DFT results

Formula; Space group; Case; Method; Remark; Result; observed
Ag; -; +1.6% uniaxial deformation along [111]; EAM (force field); -; volume 17 Å³/atom; unstrained Ag (Fm-3m): volume 17.05 Å³/atom (293 K, diffraction)
LaGaAl; Amm2; -; PET-OMat-S (machine-learned potential); -; θ_D^el 340.6 K; -
orthorhombic C₂N₂; Pbca, orthorhombic; P = 2 GPa; RS-DDH; -; computed direct band gap 7.632 eV; -
rhombohedral NbAgCoNi₃; R3m, rhombohedral; -; MACE-MPA-0 (machine-learned potential); -; "polycrystalline shear wave velocity 3.091 km/s; θ_D^el 438.7 K"; -
triclinic RbMgAsBr₅Cl; P1, triclinic; -; DFT (LDA); -; volume 32 Å³/atom; -
rhombohedral TiMo₂Si₂C₅; R3m, rhombohedral; -2% biaxial strain parallel to (0001); hybrid DFT (HSE06); -; computed bandgap 0.0 eV; -
C40 VSi₂; P6₂22, hexagonal; (11-20)-plane biaxial strain: +2%, cell clamped out of plane; DFT (r2SCAN); without LO-TO splitting; ω_max(Γ) 395 cm^-1; -
tetragonal TaAuAl; I4mm, tetragonal; -; PET-OMAD-S (machine-learned potential); without LO-TO splitting; ω_max(Γ) 306 cm^-1; -
Y4AlGaSi4; C2/m; -; DFT-PBEsol; -; compression modulus 92 GPa; -
tetragonal CaCoSn; P4/nmm, tetragonal; -; DFT (r2SCAN); -; volume 23 Å³/atom; -
cubic TiVMoIr; F-43m, cubic; -; DFT-PBEsol; -; E_f -0.5 eV atom⁻¹; -
orthorhombic Al₃SbTe₂; Immm, orthorhombic; -; PET-OMAD-S (machine-learned potential); -; "arithmetic mean of the Voigt and Reuss shear moduli 34.85 GPa; E_Hill 88.78 GPa; ν_H 0.274; speed of sound (longitudinal, polycrystalline) 4.563 km/s; polycrystalline shear wave velocity 2.547 km/s; θ_D^el 294.4 K"; -
monoclinic TiSnS₂Te₂; C2, monoclinic; lattice fixed to that of WSnS₂Te₂; B3LYP; -; computed bandgap 1.4 eV; -
tetragonal HfAg₂; P4/nmm, tetragonal; P = 2.5 GPa; rev-vdW-DF2; -; volume 18 Å³/atom; -
trigonal Hf₂PtS₄Se₂; P3m1, trigonal; -; r2SCAN+D3(BJ); -; average electron effective mass 0.64 mₑ; -
tetragonal Sr₂MnSeO₆; I4/m, tetragonal; -; DFT-PBEsol; not the ground state; "arithmetic mean of the Voigt and Reuss shear moduli 51.11 GPa; E_Hill 139.1 GPa; elastic modulus C11 285.6 GPa; elastic modulus C12 93.52 GPa; elastic modulus C13 118.2 GPa; elastic modulus C33 271.7 GPa"; -
W2Co3Al; Cmmm; -3.6% biaxial strain in the (001) plane, other dimensions held; r2SCAN+SOC; -; "density of states N(E) averaged over approximately E_F ± 0.2 eV 0.692 states/eV per atom; total energy per atom referenced to zero strain 67.02 meV/atom; avg. in-plane stress (+ = tension) -26.29 GPa"; -
tetragonal Ga₂PN; P4/mmm, tetragonal; +1.2% biaxial strain parallel to (001); DFT (r2SCAN); -; volume 14 Å³/atom; -
Sn4SSe3; R-3m; -; DFT-PBEsol; -; "ρ_calc 6.021 g cm⁻³; average distance from each atom to its closest neighbor 2.939 Å; lattice constant a 4.172 Å; cell length c 40.82 Å; average Sn-site bond length (6 nearest neighbors) 2.949 Å"; -
cubic SrAu₅; F-43m, cubic; -; r2SCAN+SOC; -; volume 20 Å³/atom; SrAu5 (P6/mmm): volume 21.10 Å³/atom (diffraction)
tetragonal TaRh; P4/nmm, tetragonal; -; hybrid DFT (HSE06); -; "density of states N(E) averaged over approximately E_F ± 0.2 eV 0.571 states/eV per atom; mean magnitude of the group velocity on the Fermi surface 5.646 10⁵ m/s"; -
Y₂C electride; -; (0001)-plane biaxial strain: +1.6%, cell clamped out of plane; DFT (LDA); without LO-TO splitting; ω_max(Γ) 383 cm^-1; -
monoclinic In₄BNP₄; Cm, monoclinic; -; PET-OMAD-S (machine-learned potential); -; E_f -0.1 eV atom⁻¹; -
monoclinic Ag₂NaInI₄; P2/m, monoclinic; -; DFT (r2SCAN); doubtful; direction-averaged hole mass m_h (harmonic mean) 0.449 mₑ; -